Simulation summary

Formula, Symmetry, Case, expt., Theory, Remark, Result
BeZn2Te3, "Cmc21, No. 36", -, -, HSE, -, strong-absorption onset (α = 10 μm⁻¹) 3.650 eV; power reflection coefficient at 589 nm 23.10 %; n at 589 nm 2.851; 589 nm extinction coefficient 0.000; n at 193 nm 2.169; 193 nm extinction coefficient 2.886
Pt4Cu3AgAs8, P-3m1, -, -, GGA-PBEsol, -, atomic volume 17.3 Å³ per atom
Cs2CuMnI5Cl, "Fmm2, No. 42", 120-degree spiral spin configuration, -, GGA-PBEsol, -, maximum spin magnetic moment on a single atom 3.552 μB; E − E(FM start) 4.361 meV per Mn atom
FeNbF6, "Fm-3m, No. 225", external pressure of 4.5 GPa, FeNbF6 (R-3) at ambient pressure: volume 14.85 Å³/atom (diffraction), rVV10, -, atomic volume 15.8 Å³ per atom
V3Co2Pt, "P4/mmm, No. 123", -, -, r²SCAN, -, atomic volume 12.3 Å³ per atom
AlGa3Sn4O14, "P1, No. 1", using the AlGa3Ge4O14 cell parameters, -, HSE12s, "doubtful: a control may not isolate what it is meant to, or may not be quite as described", calculated bandgap 3.34 eV
Sc4Ag2InAl, "R-3m, No. 166", -, -, HSE, -, calculated bandgap 0.00 eV
Mg2Zn3S3Te2, "R3m, No. 160", -, -, r2SCAN+rVV10, -, calculated bandgap 1.11 eV